Simulation summary

At the PET-MAD-S 1.6 (machine-learned potential) level, orthorhombic Al1 As1 Bi1 In1 (Pmm2, No. 25) (in the unit cell of AlInSbBi) (remark: without LO-TO splitting) shows a highest phonon wavenumber at q = 0 (without LO–TO splitting) of 279 cm^-1.

According to GGA-PBEsol, orthorhombic strontium indium gallium silicide Sr$_4$InGa$_5$Si$_2$ (Imm2, No. 44) (remark: without LO-TO splitting) has a highest phonon wavenumber at q = 0 (without LO–TO splitting) of 309 cm^-1.

At the HSE level, orthorhombic Ge2 O8 Si1 Zr1 (Immm, No. 71) (P = 5 GPa) (remark: without LO-TO splitting) shows a highest phonon wavenumber at q = 0 (without LO–TO splitting) of 926 cm^-1.

At the MACE-MPA-0 (machine-learned potential) level, monoclinic strontium gallium bismuth oxide Sr$_2$GaBiO$_6$ (C2/m, No. 12) (remark: without LO-TO splitting) shows a highest phonon wavenumber at q = 0 (without LO–TO splitting) of 618 cm^-1.

According to r²SCAN, rhombohedral Al5 As4 In2 P3 (R3m, No. 160) (uniaxial strain ∥ [0001]: -1.5%) (remark: without LO-TO splitting) has a highest phonon wavenumber at q = 0 (without LO–TO splitting) of 464 cm^-1.

According to GGA-PBEsol, Ti4CO (P2/m) (remark: without LO-TO splitting) has a highest phonon wavenumber at q = 0 (without LO–TO splitting) of 653 cm^-1.

At the PET-OMat-S (machine-learned potential) level, tetragonal intermetallic Ta$_3$Cr (P4/mmm, No. 123) (under biaxial strain of +1% in the (100) plane) (remark: without LO-TO splitting) shows a highest phonon wavenumber at q = 0 (without LO–TO splitting) of 246 cm^-1.

According to r²SCAN, stannite-type Cu$_2$CdSnTe$_4$ (uniaxial strain ∥ [001]: -1.6%) (remark: without LO-TO splitting) has a highest phonon wavenumber at q = 0 (without LO–TO splitting) of 188 cm^-1. In the lab, unstrained Cu2CdSnTe4 (I-42m) shows a highest zone-centre phonon of 196 cm⁻¹ (powder, Raman).

According to GGA-PBEsol, monoclinic sodium lithium strontium telluride NaLi$_3$Sr$_2$Te$_4$ (Cm, No. 8) (remark: without LO-TO splitting) has a highest phonon wavenumber at q = 0 (without LO–TO splitting) of 313 cm^-1.

At the PET-OMAD-S (machine-learned potential) level, Ca3Zn3S5Se (P3m1) (remark: without LO-TO splitting) shows a highest phonon wavenumber at q = 0 (without LO–TO splitting) of 374 cm^-1.

At the r²SCAN+D3(BJ) level, Nb4Se3S5 (Cm) (remark: without LO-TO splitting) shows a highest phonon wavenumber at q = 0 (without LO–TO splitting) of 379 cm^-1.

According to GGA-PBEsol, ScZrRuCo (P4mm) (-1.2% biaxial strain in the (100) plane) (remark: without LO-TO splitting) has a highest phonon wavenumber at q = 0 (without LO–TO splitting) of 317 cm^-1.

At the r²SCAN level, tetragonal O1 Sb2 Sr4 (I4mm, No. 107) ((001) in-plane biaxial strain of +2.4%, no out-of-plane cell relaxation) (remark: without LO-TO splitting) shows a highest phonon wavenumber at q = 0 (without LO–TO splitting) of 258 cm^-1.

According to r²SCAN, orthorhombic Mg1 Mn2 Se2 Te1 (Imm2, No. 44) (remark: not the ground state; without LO-TO splitting) has a highest phonon wavenumber at q = 0 (without LO–TO splitting) of 271 cm^-1.

According to GGA-PBEsol, rhombohedral Be1 S3 Te2 Zn4 (R3m, No. 160) (remark: without LO-TO splitting) has a highest phonon wavenumber at q = 0 (without LO–TO splitting) of 503 cm^-1.

According to GGA-PBEsol, rhombohedral intermetallic SrPtCuZn (R3m, No. 160) (uniaxial strain ∥ [1$\bar{1}$00]: +0.8%) (remark: without LO-TO splitting) has a highest phonon wavenumber at q = 0 (without LO–TO splitting) of 228 cm^-1.